{"compound": "CN₅Ti₂V₄", "space_group": "#156", "system": "keeping the Ti₂W₄CN₅ lattice", "method": "PBEsol+DMFT", "largest lasting magnetic moment of any d shell in the paramagnetic regime [μB]": 0.293, "maximum equal-time d-shell moment [μB]": 1.766, "m*/m_band": 1.302}
{"compound": "CoNiCuSn₂ intermetallic", "space_group": "#156", "system": "biaxially strained by +2% in the (11-20) plane, cell otherwise fixed", "method": "r2SCAN", "mean nearest-neighbour (NN) spacing [Å]": 2.547, "distance from copper to the closest atom in its first coordination shell [Å]": 2.610, "longest Cu–neighbour distance in the first coordination sphere [Å]": 2.970}
{"compound": "Ga₂Al₃As₅ (gallium aluminum arsenide)", "space_group": "#8", "method": "PBEsol", "harmonic average of the effective mass of holes over crystal directions [m₀]": 0.171, "Voigt–Reuss–Hill shear modulus [GPa]": 40.16, "Hill-averaged Young's modulus [GPa]": 101.5, "isotropic Poisson ratio (VRH)": 0.264, "estimated Vickers hardness (empirical correlation) [GPa]": 6.063}
{"compound": "ZrSe2", "space_group": "P21/m", "method": "PET-OMAD-S (machine-learned potential)", "orientation-averaged phonon thermal conductivity at room temperature [W/m·K]": 5.701, "isotropic average of the lattice thermal conductivity tensor at room temperature in the absence of isotopic disorder [W/m·K]": 5.833}
{"compound": "HgNa₂S₄Si", "space_group": "#121", "system": "-3% strain applied along the [110] axis", "method": "HSE06", "min. optical phonon freq. at Γ (imag. as negative) [1/cm]": 44.74}
{"compound": "anatase titanium dioxide", "system": "+1.6% strain applied along the [001] axis", "measured": "unstrained TiO2 (anatase, I41/amd): highest zone-centre phonon = 639 cm⁻¹ (powder, Raman)", "method": "PBEsol", "remark": "without LO-TO splitting", "highest-frequency Γ mode without LO–TO splitting [1/cm]": 625}
{"compound": "La₇In intermetallic", "space_group": "#225", "system": "+1.5% strain applied along the [110] axis", "method": "PBEsol", "DOS near EF (about ±0.2 eV) [states/eV per atom]": 1.279, "strain-induced change in total energy [meV per atom]": 0.992, "uniaxial normal stress (compression negative) [GPa]": 0.690}
{"compound": "Be3ZnS2Se2", "space_group": "R3m", "method": "DD-r2SCANH", "computed energy gap [eV]": 3.29}